Simulation summary

NiPdZn2As2 (space group P-4m2), -1.5% uniaxial strain along [100] / BEEF-vdW / mean atomic volume 17.0 Å³ per atom
TaHfV$_2$N$_4$ (space group Pmm2) / r2SCAN+SOC / mean atomic volume 10.0 Å³ per atom
In$_3$B$_4$P$_4$As$_3$ (space group R3m) / HSE12s / mean atomic volume 17.3 Å³ per atom
NaGaAs (space group C2/m), biaxial ε$_∥$ = -3%, (001) plane / WC / mean atomic volume 22.7 Å³ per atom
NiPdO$_2$ (space group I4$_1$22) / PBEsol / mean atomic volume 10.9 Å³ per atom
MgTiIrRh (space group F$\bar{4}$3m) / LDA / mean atomic volume 14.0 Å³ per atom
KGeO$_2$H (space group Cmcm) / r2SCAN / mean atomic volume 22.8 Å³ per atom
RuAl (space group I41/amd) / PET-OMat-S (machine-learned potential) / mean atomic volume 14.0 Å³ per atom; vs observed: RuAl (Pm-3m): volume = 13.39 Å³/atom (diffraction)